Simulation summary

crystal	symmetry	system	functional	remark	volume [Å^3/atom]	experiment
W3VC2Si2	No. 156	-	DFT (PBEsol)	-	12.3	-
WRu2Pt	No. 123	-	BEEF-vdW	-	14.8	-
Ru2NiAl2	No. 107	-	PET-OMat-S (machine-learned potential)	-	13.1	-
LiAgCl2	No. 115	-	r2SCAN meta-GGA	-	23.2	-
cubic perovskite BaMoO3	-	-1% [111] uniaxial strain	HSE06 hybrid DFT	-	12.9	-
ordered FrAuSe0.75S0.25	No. 44	at p = 3 GPa	DFT (PBEsol)	-	31.2	-
Ti4PtLi	P4/mmm	-	DFT (PBEsol)	-	16.3	-
IrPdCuGa	F-43m	-	MS2	-	13.3	-
SrRu2P2	No. 139	-	PET-OMAD-S (machine-learned potential)	-	17.7	-
B2ClBr5	Pm	at 8 GPa	vdW-DF	-	22.8	-
CuCd2GaSe4	No. 82	-	r2SCAN meta-GGA	-	25.1	-
Nb2Mo2CN3	No. 156	-	r2SCAN+SOC	-	10.5	-
YScNb2Ge2	No. 99	-	BEEF-vdW	-	20.3	-
Ba2NaIn	No. 71	-	PET-MAD-S 1.6 (machine-learned potential)	-	41.2	-
Cu2IrZn	No. 123	-	HSE06 hybrid DFT	-	12.8	-
BeCdHgSe3	No. 8	-	DFT (PBEsol)	-	23.9	-
HgZnCdSe3	No. 9	-	HSE06 hybrid DFT	-	27.0	-
Y2O3 (yttrium oxide)	No. 194	-	DFT-LDA	-	14.6	Y2O3 (Ia-3): volume 14.89 Å³/atom (diffraction)
CrAl3	No. 139	-	DFT (PBEsol)	-	14.1	-
ScIrGa2	Cmcm	-3% uniaxial strain along [010]	vdW-DF2	doubtful: it relaxed to a cell whose proportions differ from the given one's by over 8%	18.5	-
Mg4ZnS3Se2	R3m	-	r2SCAN meta-GGA	-	23.4	-
Ti2Sn	No. 194	(0001) plane strained biaxially by -1.5%	HSE12	-	17.4	unstrained Ti2Sn (P63/mmc): volume 17.81 Å³/atom (diffraction)
ScAgGa	P-6m2	-0.75% uniaxial strain along [1-100]	DFT-LDA	-	17.2	-
hexagonal lithium peroxide	-	-0.5% [11-20] uniaxial strain	DFT (PBEsol)	-	8.0	unstrained LiO (P63/mmc): volume 8.37 Å³/atom (diffraction)